Simulation summary

Calculations on a neutral vacant O site in ZnGeTeO6 (space group #149) (oxygen-rich environment) with DFT (r2SCAN) yield an E_f of 2.9 eV.
With DFT (r2SCAN), we obtain for Hf2CuGe4 (061) (space group #63) an electron work function of 4.6 eV.
With DFT (r2SCAN), we obtain for BeHgSi2P4 (101) (space group #82) (remark: may be polar) a surface energy per unit area of 1.0 J m⁻².
With the study of adsorption in HSE06+D4 (starting from r2SCAN's structures), we obtain for the (112) surface of Cu2PS4 (space group I-4) an energy of adsorption of sulfur from D4-corrected HSE06 of -0.31 eV.
With DFT (r2SCAN), we obtain for B20 manganese monogermanide a V/N of 14 A^3/atom.
Calculations on the (10-1) surface of Zr2BeAs (space group P21/m) (slab: large) with RPBE yield an O adsorption energy (RPBE) of -2.054 eV.
With DFT (r2SCAN), we obtain for TaNbSe (space group #129) a net magnetic moment μ of 0.0 μ_B/atom.
Calculations on K2AgAs (space group #63) with DFT (r2SCAN) yield a V/N of 30 A^3/atom. In the lab, K2AgAs (C2221) shows a volume of 29.86 Å³/atom (diffraction).
Calculations on YNbN2 (space group P63/mmc) with DFT (r2SCAN) yield a V/N of 12 A^3/atom.
With r2SCAN+rVV10, we obtain for Bi3B5O12 (001) (space group #62) a surface energy per unit area of 0.6 J m⁻².
With hybrid DFT (HSE06), we obtain for digallium tritelluride (space group #9) a computed direct gap Eg^dir of 1.51 eV.
Calculations on kesterite Ag2ZnGeSe4 with HSE06+D3 yield a formation energy per atom of -0.4 eV/atom.
Calculations on CeZn5 (space group #191) with r2SCAN+rVV10 yield a density of 7.57 g cm⁻³, a formation energy with respect to competing phases of -1 meV per atom, an atomization energy per atom of 2.43 eV/atom and a D(EF) of 0.55 per eV per atom.
With r2SCAN+U, we obtain for YCrSbO6 (space group #163) a V/N of 12 A^3/atom.
With r2SCAN+rVV10, we obtain for YSb3Te6 (space group #166) a V/N of 34 A^3/atom.
Calculations on Y4ZrN5 (space group I4/m) with DFT (r2SCAN) (remark: 100% if the elements aren't told apart) yield a percentage of total facet area from the dominant form in the equilibrium morphology of 66 %.
With r2SCAN+rVV10, against HSE06's band edges, we obtain for a Sb atom occupying a Te lattice site in Mg2TeSe (space group #160) a donor CTL below the CB minimum of 2.12 eV, an acceptor level above the VBM of 1.28 eV and a min(ET − EV, EC − ET) for the deepest defect level of 1.28 eV.
Calculations on Bi2MgTe4 (space group R-3m) with DFT (r2SCAN) yield a density of 6.70 g cm⁻³, a formation energy with respect to competing phases of 21 meV per atom and an atomization energy per atom of 2.66 eV/atom.
Calculations on BiSbOS2 (space group P4/nmm) with r2SCAN+D4 yield a density of 6.55 g cm⁻³.
With DFT (r2SCAN), we obtain for TaNiP2 (space group #62) a V/N of 14 A^3/atom.
Calculations on Hg2In2S (0001) (space group #166) with r2SCAN+rVV10 yield an electron work function of 4.5 eV.
With the RPA on parting layers (on PBEsol's orbitals, with r2SCAN+D4's spacing and relaxation), we obtain for C2O (space group #63) a RPA exfoliation energy of 15.1 meV/Å^2.
Calculations on Th2NiRu (space group #11) with DFT (r2SCAN) yield a V/N of 22 A^3/atom.
Calculations on SrSn2O3 (space group Pcca) with G₀W₀@r2SCAN (with r2SCAN's spin-orbit coupling added) yield a computed direct QP gap (G₀W₀+SOC) of 3.90 eV and a computed difference between the direct and fundamental band gaps (G0W0+SOC) of 0.18 eV.